triclinic Ca11MgGa8Al3Si12AsN36(010) surface in P1 by r2SCAN -> surface energy 1.5 J/m2
ilmenite KSbO3 by r2SCAN -> bulk modulus 77 GPa
trigonal CaPbCdF6 in P3m1, La incorporated on the Ca sublattice (La_Ca) by the study of a defect (r2SCAN+rVV10, against HSE06's band edges, with one trapped carrier's self-interaction removed) -> defect's formation energy in mid-gap, under the growth that favours it -0.57 eV
BaSrLaAlO5 in Fmmm by an estimate of Ce³⁺'s light (PBEsol ΔSCF and a learned potential's force constants) -> estimated Stokes shift of Ce³⁺ 0.38 eV, estimated width of each of Ce³⁺'s two emission bands at 300 K 251 meV
Heusler ScPd2Sn in Fm-3m by r2SCAN -> mean surface energy of the equilibrium shape 1.25 J/m², flatness of the equilibrium shape 1, elongation of the equilibrium shape 1, sphericity of the equilibrium shape 0.94, formation energy of a 5 nm particle -0.713 eV per atom
orthorhombic AcTe3(010) surface in Cmcm by r2SCAN+D4 -> work function 5.3 eV
B20 FeGe, dilute solid solution of arsenic by r2SCAN -> heat of solution of As 0.13 eV, heat of solution of As at saturation 0.28 eV, change of volume by one atom of As 1.1 Å³, excess of the heat at saturation over that from the element 0.15 eV
tetragonal LaNiGa in P4/nmm by PBEsol -> density 7.22 g/cm³, energy above competing phases 46 meV/atom, states at Fermi level 0.78 per eV per atom
trigonal Cu2HfS3 in P31c by r2SCAN -> bulk modulus 93 GPa
monoclinic GaB4As5 in C2 by r2SCAN+rVV10 -> bulk modulus 124 GPa
orthorhombic Sc3As in Pnma by r2SCAN -> surface energy of the lowest termination of the easiest face 1.25 J/m²
triclinic ZnVO3 in P-1 by HSE06 -> calculated least direct gap 2.66 eV, density 5.07 g/cm³, energy above competing phases 59 meV/atom
hexagonal CaPo in P6_3/mmc by HSE06 -> magnetic moment 0.0 μB/atom
Mg4Cr3TiN8 in R-3m by PBEsol -> formation energy -0.9 eV/atom
spinel Ni2GeO4, neutral O-site vacancy (V_O) by r2SCAN+U -> change of the net moment by a vacancy 0.00 μB
tetragonal CdF2·2H2O in P4_2/nmc by r2SCAN+rVV10 -> density 3.81 g/cm³, cohesive energy 3.54 eV/atom
Hf8Ti24CuC20S16 in P3m1 by r2SCAN -> magnetic moment 0.0 μB/atom
cubic YB6(110) surface in Pm-3m by r2SCAN -> work function 3.8 eV [measured: YB6 (Pm-3m): work function = 2.2 eV (apparent (Richardson) work function, thermionic emission)]
trigonal Pb2MgCl6 in P-3 by HSE06 -> calculated band gap 4.8 eV
Tm2Te3 in Fddd, interstitial H by the study of a defect (r2SCAN, against HSE06's band edges) -> defect's formation energy in mid-gap, under the growth that favours it 1.79 eV, formation energy of interstitial H⁺ at the valence-band top 1.18 eV
hexagonal Mn3Sn in P6_3/mmc by r2SCAN -> mean surface energy of the equilibrium shape 1.09 J/m², share of the equilibrium shape on its main form of face 40 %, flatness of the equilibrium shape 1, elongation of the equilibrium shape 1.05, sphericity of the equilibrium shape 0.92, formation energy of a 5 nm particle 0.107 eV per atom
monoclinic RhIrCu2B2 in Cc by r2SCAN -> volume 12 Å³/atom
orthorhombic SrMgGe in Pnma by r2SCANh -> magnetic moment 0.0 μB/atom
trigonal Al5Cr2V5O18 in P-3 by HSE06 -> magnetic moment 0.0 μB/atom